Simulation summary

In3AlP2As2 (C2) | SevenNet-0 (machine-learned potential) | volume: 26.2 Å³/atom
KSe (P63/mmc) | DFT-PBEsol | volume: 32.9 Å³/atom
MgYNi2Ga2 (C2/m) | DFT-r2SCAN | volume: 16.6 Å³/atom
Sc3Sn (P63/mmc) | DFT-r2SCAN | volume: 22.8 Å³/atom
Zn2SeTe (R3m) | PET-OMat-S (machine-learned potential) | volume: 26.6 Å³/atom
MgSb2O6 (C2/m) | DFT-PBEsol | volume: 12.5 Å³/atom; vs expt.: MgSb2O6 (P42/mnm): volume = 10.97 Å³/atom (diffraction)
Mg4Bi2AsPO12 (Amm2), pressurized to 3 GPa | PET-OMAD-S (machine-learned potential) | volume: 12.4 Å³/atom
KCuO (Cmcm) | HSE12s | volume: 21.8 Å³/atom; vs expt.: KCuO (I-4m2): volume = 19.82 Å³/atom (diffraction)
FrNaTe (P4/nmm) | PET-MAD-S 1.6 (machine-learned potential) | volume: 41.5 Å³/atom
InGa4AlAs6 (P3m1) | DFT (LDA) | volume: 23.1 Å³/atom
FeNbF6 (Fm-3m), -1% biaxial strain in the (001) plane | DFT (LDA) | volume: 15.1 Å³/atom; vs expt.: unstrained FeNbF6 (R-3): volume = 14.92 Å³/atom (diffraction)
InGa2NSb2 (Cm) | DFT-HSE06 | volume: 23.3 Å³/atom
Ga2TeS (P63mc) | vdW-DF3-opt1 | volume: 25.7 Å³/atom
AlScN2 (C2/m), biaxially strained by +3% in the (100) plane | DFT-r2SCAN | volume: 10.4 Å³/atom
Pb2Si3C4Ge (I-4m2) | TM | volume: 15.0 Å³/atom
La2Br4ICl (Amm2), at 2 GPa | PET-OMAD-S (machine-learned potential) (remark: doubtful: it relaxed to a cell whose proportions differ from the given one's by over 8%) | volume: 29.5 Å³/atom